PET-MAD-S 1.6 (machine-learned potential) gives ordered Mg₃PdAl₀.₅Ga₀.₅ (Pmm2, No. 25) an average volume per atom of 19.0 A^3/atom.

GGA-PBEsol predicts that Mn₂NiPtS₄O₁₆ (C2/m, No. 12) has an average volume per atom of 12.0 A^3/atom.

GGA-PBEsol predicts that FeCoPt₅Ni₃ (Cm, No. 8) has an average volume per atom of 13.0 A^3/atom.

MACE-MPA-0 (machine-learned potential) gives lead metasilicate (PbSiO₃) (Pm3̄m, No. 221) an average volume per atom of 10.7 A^3/atom. Experiment gives PbSiO3 (P2/c) a volume of 14.79 Å³/atom (diffraction).

r²SCAN+D3(BJ) gives Nb2O5 (Pmmn) an average volume per atom of 13.9 A^3/atom. Measurements on Nb2O5 (C2/c) find a volume of 11.91 Å³/atom (diffraction).

GGA-PBEsol predicts that Pd₃Ge₄ (C2/m, No. 12) has an average volume per atom of 17.1 A^3/atom.

r²SCAN gives Nb₄CoRh₃ (Fmm2, No. 42) an average volume per atom of 15.3 A^3/atom.

GGA-PBEsol predicts that ordered Sr₄Te₁.₅Se₁.₅ (C2/m, No. 12) has an average volume per atom of 36.5 A^3/atom.

PET-MAD-S 1.6 (machine-learned potential) gives Pd₆CdGa (P6̄m2, No. 187) an average volume per atom of 15.4 A^3/atom.

r²SCAN predicts that Sr2TeBr2 (P-3m1) has an average volume per atom of 36.9 A^3/atom.

GGA-PBEsol gives Hf₄Se (I4̄2d, No. 122) an average volume per atom of 20.6 A^3/atom.

GGA-PBEsol predicts that K₂SrZn₂Se₄ (C2/m, No. 12) has an average volume per atom of 27.4 A^3/atom.

HSE gives Ag₃InP₂O₈ (C2/m, No. 12) an average volume per atom of 12.8 A^3/atom.

r²SCAN+rVV10 gives orthorhombic CsO₄I an average volume per atom of 20.1 A^3/atom. When CsO4I (Pnma) is measured, the volume is 21.20 Å³/atom (diffraction).

GGA-PBEsol gives LaY2Cu (P4/mmm) an average volume per atom of 26.4 A^3/atom.

GGA-PBEsol gives Sr4SiGeF16 (C2/m) an average volume per atom of 14.4 A^3/atom.

HSE gives ordered Zn₀.₁₂₅Cd₀.₈₇₅S₀.₂₅Se₀.₅Te₀.₂₅ (Imm2, No. 44) an average volume per atom of 28.8 A^3/atom.

HSE12s predicts that SrPdIn₂Ga₂ (Cmc2₁, No. 36) has an average volume per atom of 22.6 A^3/atom.

GGA-PBEsol gives CrSbSe (P2₁3, No. 198) an average volume per atom of 20.7 A^3/atom.

GGA-PBEsol predicts that Ti₂CPb (C2/m, No. 12) has an average volume per atom of 15.4 A^3/atom.

EAM (force field) predicts that Pt₂Cu (I4₁/amd, No. 141) has an average volume per atom of 14.5 A^3/atom.

r²SCAN predicts that PdAuBi₄ (P2₁/c, No. 14) has an average volume per atom of 27.1 A^3/atom.

PET-MAD-S 1.6 (machine-learned potential) predicts that Sr6Pt2Au (P-31m) has an average volume per atom of 39.2 A^3/atom.

r²SCAN+rVV10 gives Ni₄Au₂Sn₇ (C2/m, No. 12) an average volume per atom of 19.0 A^3/atom.